| formula | space group | case | functional | average volume per atom [Å3/atom] | experimental value |
|---|---|---|---|---|---|
| cubic potassium fluorosilicate | - | - | MACE-MPA-0 (machine-learned potential) | 16.0 | volume = 14.95 Å³/atom (298 K, diffraction) |
| zinc-blende indium(III) phosphide | - | +2.4% biaxial strain in the (001) plane | SevenNet-l3i5+D3(BJ) (machine-learned potential) | 26.3 | unstrained InP (F-43m): volume = 25.03 Å³/atom (diffraction) |
| tausonite (STO) | - | - | r²SCAN | 12.0 | volume = 11.91 Å³/atom (diffraction) |
| zavaritskite (bismuth oxide fluoride) | P4/nmm, #129 | - | LDA | 14.1 | volume = 14.66 Å³/atom (diffraction) |
| ordered W₀.₃₇₅Mo₀.₆₂₅N | P6̄m2, #187 | - | MACE-MPA-0 (machine-learned potential) | 9.9 | - |
| CuAu-I ordered In₀.₅Ga₀.₅As | - | - | PBEsol | 25.4 | - |
| VRuHf₂O₈ | Cmm2, #35 | - | MACE-MPA-0 (machine-learned potential) | 11.8 | - |
| Si₅C₇ | Amm2, #38 | at 1.5 GPa | r²SCAN+rVV10 | 12.7 | - |
| HfNb3O8 | Pmmm | - | PBEsol | 11.9 | - |
| Ta₂YLaO₈ | P2, #3 | - | PBEsol | 12.8 | - |
| Sc₂LuYO₆ | P6̄m2, #187 | - | SevenNet-0 (machine-learned potential) | 13.6 | - |
| cubic perovskite cesium tin triiodide | - | +1.6% uniaxial strain along [001] | PBE | 51.3 | unstrained CsSnI3 (Pnma): volume = 43.59 Å³/atom (300 K, diffraction) |